Computed values

crystal	space group	case	functional	calculated band gap [eV]	measured
rhombohedral Fe3CrO6	R-3	-	r2SCAN+U	1.85	-
CaSO4	I41/a	-	evGW0	10.20	-
CrNbF6	P-1	-	HSE	1.76	-
cubic ZrSnF6	Fm-3m	-	GGA-PBE	4.45	-
NaNi4O4F	I4/mmm	-	r2SCAN+rVV10	2.11	-
rhombohedral RbAl(CO3)2	R-3m	-	r2SCAN+rVV10	3.94	-
demicheleite-(I) (BiSI)	Pnma	-	an optimally tuned hybrid with spin-orbit coupling	1.93	optical gap = 1.58 eV (light polarised E perpendicular to c)
tetragonal ScOF	I-4m2	-	HSE	5.58	-
monoclinic Ca2C3	C2/m	-	evGW0	2.22	-
orthorhombic ScNiAs	Pnma	-	HSE	0.00	-
monoclinic Tl2AuTaSe4	C2	-	HSE	1.59	-
monoclinic AlBO3	C2/m	-	HSE	8.32	-
monoclinic PdSe2	P2/m	non-spin-polarized	r2SCAN+rVV10	0.00	PdSe2 (layered pentagonal, Pbca): band gap = 0.5 eV (optical transmission and reflection)
tetragonal RaAc2O4	I-42d	-	r²SCAN	4.13	-
monoclinic NaBSe2	C2/m	-	HSE	3.21	-
cubic RaIBr	F-43m	-	HSE	5.06	-